DFT results

DFT-PBEsol run on Na2LiMoF6 (Fm-3m) finished: volume = 12.6 Å³/atom
r2SCAN+SOC run on Ag2CdPbS4 (I-42m) finished: volume = 25.3 Å³/atom
DFT-r2SCAN run on Pb2CaSbBr2Cl (P4/mmm) finished: volume = 34.3 Å³/atom
DFT (LDA) run on Sn5GeSi3C (Cm), external pressure of 1.5 GPa finished: volume = 23.9 Å³/atom
DFT-r2SCAN run on Mg4Cd2TeSe5 (P1), +1% uniaxial strain parallel to [001] finished: volume = 28.3 Å³/atom
DFT-r2SCAN run on Mg3CuAg2 (P4/mmm) finished: volume = 17.1 Å³/atom
DFT (LDA) run on GeSi2 (I-4m2), -2.4% uniaxial strain along [001] finished: volume = 20.3 Å³/atom
PET-OMat-S (machine-learned potential) run on CuAl2-type Ta2Ni (I4/mcm) finished: volume = 15.6 Å³/atom; vs lab value: volume 15.55 Å³/atom (diffraction)
DFT (LDA) run on ScInS2 (R3m) finished: volume = 20.7 Å³/atom
r2SCAN+SOC run on NbAu3 (P4/nmm) finished: volume = 17.6 Å³/atom
DFT-r2SCAN run on V2Rh3 (Immm), external pressure of 8 GPa finished: volume = 13.1 Å³/atom
HSEsol run on TaNbCu3Al3 (P4mm), +3% equibiaxial strain in (001) finished: volume = 14.8 Å³/atom